Calculated properties

We ran SevenNet-0 (machine-learned potential) on GaBNP [P3m1] (at 6 GPa) and found that its volume is 11.8 Å^3/atom.
We ran r2SCAN on Sn4Rh4CaSr [#65] (uniaxially strained by -1.5% along [001]) and found that its volume is 22.0 Å^3/atom.
We ran PET-OMAD-S (machine-learned potential) on Pd2V [#71] and found that its volume is 13.8 Å^3/atom. Experiment gives Pd2V (Immm) a volume of 14.18 Å³/atom (diffraction).
When SrMg2N2 [P-3m1] (-1% biaxial strain in the (0001) plane) is calculated with r2SCAN, the volume is 14.1 Å^3/atom.